Simulation summary

Crystal & Space group & measured & Functional & Theoretical band gap [eV] \\
\hline
TlCs$_3$F$_6$ & R$\bar{3}$, #148 & - & hybrid DFT (HSE06) & 5.7 \\
Mn$_2$O$_4$H & Ima2, #46 & - & r2SCAN+U & 1.3 \\
TiCuLa$_2$O$_6$ & P4/mmm, #123 & - & r2SCAN+U & 0.6 \\
rock-salt RbBr & Fm-3m & band gap = 7.4 eV (rocksalt) & DFT-PBE & 4.2 \\
PbKCs$_2$F$_5$ & I4mm, #107 & - & hybrid DFT (HSE06) & 5.9 \\
Tc5N3 & P-6m2 & - & DFT (r2SCAN) & 0.0 \\
PtScSi & Pnma, #62 & - & DFT (r2SCAN) & 0.0 \\
perovskite LuGaO3 & Pnma & - & hybrid DFT (HSE06) & 5.7 \\
CrAlO$_3$ & R32, #155 & - & hybrid DFT (HSE06) & 4.9 \\
monoclinic technetium dioxide & - & - & DFT (r2SCAN) & 0.5 \\
PdBaKAs & Pnma, #62 & - & hybrid DFT (HSE06) & 0.7 \\
LiBi3O6 & R3 & - & hybrid DFT (HSE06) & 3.1 \\
octasulfur monoxide & P$\bar{1}$, #2 & - & rev-vdW-DF2 & 1.8 \\
(PH$_2$Cl)(PCl$_3$)(POCl$_3$)·H$_2$O & P1, #1 & - & r2SCAN+rVV10 & 3.5 \\
antimony selenobromide & Pnma, #62 & band gap = 1.92 eV (single crystal, photoconductivity spectrum) & hybrid DFT (HSE06) & 1.9 \\
gallium tantalate & I4$_1$md, #109 & GaTaO4 (P2/c): band gap = 4.61 eV (powder, diffuse reflectance) & DD-r2SCANH with spin-orbit coupling & 4.8 \\